Calculated properties

Within r2SCAN+D3(BJ), a sheet of VSe2 (P63/mmc) (2 layers) (remark: doubtful) is found to have a work function of 5.4 eV. In the lab, VSe2 (P-3m1) shows a work function of 5 eV (film, 1 layer, 300 K, synchrotron photoemission).